CdSn2O2Br2 in C2/m by r2SCAN+rVV10 -> mean atomic volume 22.4 Å3/atom
geversite (platinum diantimonide), ε_biax = -0.75% in the (001) plane by SevenNet-0 (machine-learned potential) -> mean atomic volume 23.4 Å3/atom; vs measured: unstrained PtSb2 (Pa-3): volume 22.28 Å³/atom (diffraction)
caesium hexafluorotantalate (CsTaF6) in Fm-3m by PET-MAD-S 1.6 (machine-learned potential) -> mean atomic volume 29.3 Å3/atom
Co2PtPdSi2 in P4mm, +2.25% uniaxial strain along [110] by DFT (PBEsol) -> mean atomic volume 12.5 Å3/atom
MgHg3ZnTe5 in R3m, pressure: 4.5 GPa by PET-OMat-S (machine-learned potential) -> mean atomic volume 31.6 Å3/atom
ZrNbB4 in Pmma, 2/2 SL by DFT-LDA -> mean atomic volume 9.4 Å3/atom
AuGaTe2 in I-42d, under uniaxial strain of +1.2% in the [110] direction by r2SCAN0 -> mean atomic volume 29.6 Å3/atom
BaPtP2 in P2/m by hybrid DFT (HSE06) -> mean atomic volume 23.3 Å3/atom
InAl2As2Sb in Imm2 by hybrid DFT (HSE06) -> mean atomic volume 26.6 Å3/atom
InAlPAs in P3m1, at 1 GPa by DFT (PBEsol) -> mean atomic volume 23.8 Å3/atom
Sc2CdGa in Fm-3m by DFT (PBEsol) -> mean atomic volume 19.6 Å3/atom
Hf2TaSe3Te3 in P3m1 by rVV10 -> mean atomic volume 27.3 Å3/atom
ZnScAlSSe3 in P1 by SevenNet-l3i5 (machine-learned potential) -> mean atomic volume 26.5 Å3/atom
Li2PtGa in F-43m by hybrid DFT (HSE06) -> mean atomic volume 13.6 Å3/atom; vs measured: volume 13.97 Å³/atom (diffraction)
BaCaF4 in Cmcm by PET-MAD-S 1.6 (machine-learned potential) -> mean atomic volume 18.6 Å3/atom
hexagonal dicobalt germanide in P6_3/mmc by MS1 -> mean atomic volume 11.0 Å3/atom
Mg3ZnTe4 in P-43m by MS1 -> mean atomic volume 32.7 Å3/atom
B2 NiMn in Pm-3m, -0.8% uniaxial strain along [110] by DFT (r2SCAN) -> mean atomic volume 12.4 Å3/atom; vs measured: unstrained NiMn (Pm-3m): volume 13.23 Å³/atom (diffraction)
Li4ZnAs2 in R-3m by PET-MAD-S 1.6 (machine-learned potential) -> mean atomic volume 19.6 Å3/atom
LaPtTe in P-6m2 by SG4 -> mean atomic volume 24.3 Å3/atom
MgCu4Sn in F-43m by hybrid DFT (HSE06) -> mean atomic volume 14.7 Å3/atom
Ru7Rh in Fmm2 by DFT (PBEsol) -> mean atomic volume 13.3 Å3/atom
AsSeBr in P2_1/m by r2SCAN+D3(BJ)-ATM -> mean atomic volume 26.9 Å3/atom
Cd3Hg2Zn3S8 in P3m1, ε_biax = -1% in the (0001) plane by PET-MAD-S 1.6+D3(BJ) (machine-learned potential) -> mean atomic volume 22.6 Å3/atom